Computed values

Crystal, Symmetry, Functional, Bulk modulus [GPa], measured
Sc2TiO5, Cmc21, r²SCAN+U, 173, -
zirconium nickel arsenide ZrNi4As2, "P4_2/mnm, #136", r²SCAN+rVV10, 193, -
Sc2AuAl3 intermetallic, "Pmm2, #25", r²SCAN+rVV10, 100, -
Cu2 Ge1 Hg1 S2 Se2, "C2, #5", r²SCAN+rVV10, 73, -
MgZn4S5, P3m1, r²SCAN+rVV10, 76, -
Sc2Mg2Cu intermetallic, "I4/mmm, #139", r2SCAN, 58, -
dysprosium mercury selenide Dy4HgSe2, "R-3m, #166", r²SCAN+rVV10, 71, -
Sc5Si4, Cmce, r2SCAN, 92, -
Ca2Ag2Hg intermetallic, "P4/mbm, #127", r²SCAN+rVV10, 47, -
K2NaAlAs2, Ibam, r²SCAN+rVV10, 27, -
ScIrIn5, P4/mmm, r2SCAN, 87, -
FeCo4Ga3 intermetallic, "P4/mmm, #123", r2SCAN, 186, -
As2 Co2 O5, "P-1, #2", r²SCAN+U, 47, -
Sc3Pd4In, Im-3m, r2SCAN, 125, -
AlSb (aluminum antimonide), -, r²SCAN+rVV10, 57, bulk modulus = 58 GPa (zincblende)
Pu2Ga intermetallic, "P6_3/mmc, #194", r2SCAN, 57, -
ZrSi2-type hafnium disilicide, -, PBEsol, 140, -
Fe2Co2Al intermetallic, "R-3m, #166", r2SCAN, 175, -
manganese tin iodide MnSnI4, "C2/m, #12", r²SCAN+U, 10, -
calcium manganese oxide CaMn4O8, "P-1, #2", r2SCAN, 96, -
F1 Te1 Y1, "Cmcm, #63", r2SCAN, 50, -
Nb6IrGa intermetallic, "Pm-3, #200", r2SCAN, 203, -
LuScRu2, Fm-3m, r2SCAN, 144, -
V6Ni16Si7 G-phase, -, r2SCAN, 202, -
Be1 Br24 Cl12 Cs12 Pb11, "P1, #1", r2SCAN, 16, -
α-K2Hg3Ge2S8, -, r2SCAN, 20, -
MnRu4Ga3 intermetallic, "I4/mmm, #139", r2SCAN, 225, -
ThAu2Al2 intermetallic, "I4/mmm, #139", r2SCAN, 120, -
La2Cu2Ag intermetallic, "Cmmm, #65", LDA, 71, -
Cu3 F2 O2, "P2_1/c, #14", r2SCAN, 95, -
1T-niobium disulfide, -, r2SCAN, 35, "NbS2 (3-layer polytype, R3m): bulk modulus = 57 GPa (powder X-ray diffraction in a diamond anvil cell to 14 GPa)"
layered LiRhO2, -, r²SCAN+rVV10, 140, -